Calculated properties

Crystal  Symmetry  Case  Functional  Volume per atom [Å³ per atom]  measured
KYS2  R-3m, rhombohedral  -  GGA-PBE  26.3  volume 25.54 Å³/atom (293 K, diffraction)
Hf2Pd  I4/mmm, tetragonal  under biaxial strain of -0.5% in the (001) plane  GGA-PBEsol  18.8  unstrained Hf2Pd (I4/mmm): volume 19.48 Å³/atom (diffraction)
KCl  -  -  GGA-PBEsol  30.5  volume 30.94 Å³/atom (diffraction)
Zr2Ga  I4/mcm, tetragonal  -  GGA-PBEsol  19.7  volume 20.39 Å³/atom (diffraction)
A15 Nb3Ga  -  -  r²SCAN  17.2  volume 17.21 Å³/atom (diffraction)
RhAl3  P-6m2, hexagonal  -  vdW-DF2  16.7  -
GaBP2  P3m1, trigonal  under biaxial strain of +2% in the (0001) plane  MS2  16.5  -
antifluorite Be2C  -  -0.8% [111] uniaxial strain  optB86b-vdW  6.8  unstrained Be2C (Fm-3m): volume 6.77 Å³/atom (diffraction)
HfWN2  P-6m2, hexagonal  -  LDA  10.6  -
fcc La  Fm-3m, cubic  under biaxial strain of +1% in the (001) plane  GGA-PBEsol  33.8  unstrained La (Fm-3m): volume 37.13 Å³/atom (diffraction)
rock salt CaTe  -  P = 6 GPa  PET-MAD-S 1.6 (machine-learned potential)  28.8  CaTe (Fm-3m) at ambient pressure: volume 31.93 Å³/atom (diffraction)
HfTaCN  P3m1  -  r²SCAN  11.4  -
GaP  -  -  PET-OMat-S (machine-learned potential)  20.9  volume 20.24 Å³/atom (diffraction)
CuAl3  I4/mmm, tetragonal  -  GGA-PBE  15.2  -
YScIn2N4  P4mm, tetragonal  -  GGA-PBEsol  12.7  -
zinc blende CdSe  F-43m, cubic  under biaxial strain of -1% in the (001) plane  RPBE  30.9  unstrained CdSe (P63mc): volume 28.05 Å³/atom (diffraction)
GaAl2AsP2  P3m1  -  PET-OMat-S+D3(BJ) (machine-learned potential)  21.1  -
InPd  P-6m2, hexagonal  -  PET-OMat-S (machine-learned potential)  18.8  -
Li  Im-3m, cubic  P = 2 GPa  GGA-PBE  18.0  Li (Im-3m) at ambient pressure: volume 21.61 Å³/atom (293 K, diffraction)
ZrSnO4  I41/amd  -  PET-OMAD-S (machine-learned potential)  13.1  -
ceria (CeO2)  Fm-3m  -1% uniaxial strain along [111]  GGA-PBEsol  13.1  unstrained CeO2 (Fm-3m): volume 13.20 Å³/atom (diffraction)
In3BN4  R-3m, rhombohedral  -  PET-OMat-S (machine-learned potential)  11.2  -
gray tin (Sn)  -  -0.8% [110] uniaxial strain  r²SCAN  35.3  unstrained Sn (Fd-3m): volume 34.19 Å³/atom (diffraction)
cubic HgF2  -  P = 1.5 GPa  MACE-MPA-0 (machine-learned potential)  15.0  HgF2 (Fm-3m) at ambient pressure: volume 14.17 Å³/atom (diffraction)